First-principles data

Calculations on CdBeSSe in P3m1 with PBEsol yield an elastic stiffness constant C13 of 43.76 GPa, an elastic stiffness constant C33 of 157.5 GPa, an elastic stiffness constant C44 of 16.68 GPa, a Poisson's ratio from the Hill-averaged bulk and shear moduli of 0.339, a longitudinal sound velocity vl (polycrystalline) of 4.538 km s⁻¹ and a transverse elastic wave velocity in the polycrystal of 2.239 km s⁻¹.
With HSE12, we obtain for RbNa2Sc3S6 (rubidium sodium scandium sulfide) in #8 a calculated electronic band gap of 3.23 eV.
Calculations on SbRh3 in Pm-3m (+1.2% biaxial strain in the (001) plane) with r2SCAN yield a ρ of 11.67 g cm⁻³, a mean nearest-neighbour (NN) spacing of 2.777 Å, a minimum first-shell coordination distance d_min of Sb of 2.777 Å, a largest Sb–ligand distance in the first coordination shell of 2.809 Å and an εzz (z normal to the (001) plane) of -1.128 %.
With r2SCAN, we obtain for Cs2AgAuTe2 (cesium silver gold telluride) in #187 an atomic volume of 37.3 Å³/atom.
With PBEsol, we obtain for ZnAlPTe in #160 (remark: doubtful) an orientationally averaged electronic relative permittivity εr,∞ of 8.943, an average κL at 300 K of 19.95 W/(m K), an in-plane (⊥ c) lattice thermal conductivity at 300 K of 22.08 W/(m K), a c-axis phonon thermal conductivity κph at T = 300 K of 15.70 W/(m K), an isotopically pure lattice thermal conductivity κ_pure at 300 K, averaged over x, y and z of 21.11 W/(m K) and a mean long-wavelength refractive index of 2.990.
Calculations on LiO3 in Imm2 with SevenNet-0 (machine-learned potential) (remark: doubtful: it relaxed to a cell whose proportions differ from the given one's by over 8%) yield an atomic volume of 10.7 Å³/atom. In experiments on it, the volume is 9.78 Å³/atom (diffraction).
Calculations on Ge2MgS2Te in #156 with PBEsol yield a ρ of 4.690 g cm⁻³, a mean nearest-neighbour (NN) spacing of 2.657 Å, a length of lattice vector a of 3.920 Å, a lattice constant c of 9.611 Å and a mean distance between the magnesium site and the 3 closest atoms of 2.538 Å.
With r2SCAN, we obtain for Pd5Zn intermetallic in #65 a length of lattice vector a of 3.826 Å, a lattice parameter b of 11.65 Å, a lattice constant c of 3.936 Å, a ρ of 11.30 g cm⁻³ and a mean nearest-neighbour (NN) spacing of 2.705 Å.
With LDA, we obtain for H2As2ZrO6 in #164 (on the lattice of H2P2ZrO6) a frequency of the lowest Γ-point optical mode (negative values denote imaginary frequencies) of -160.2 1/cm.
Calculations on Li2O (lithium oxide) in #136 (-1.5% uniaxial strain along [100]) with PBEsol+D3(BJ) yield an energy relative to the unstrained structure of -0.073 meV per atom and a σ (uniaxial, tension positive) of 0.020 GPa.
Calculations on ZrV2S2Se4 in C2/m with rVV10 yield a ΔHf of -0.94 eV per atom.
Calculations on YSc2InN (yttrium scandium indium nitride) in #123 (+0.75% uniaxial strain along [110]) with HSE12 (remark: without LO-TO splitting) yield a top zone-centre optical mode of 483 1/cm.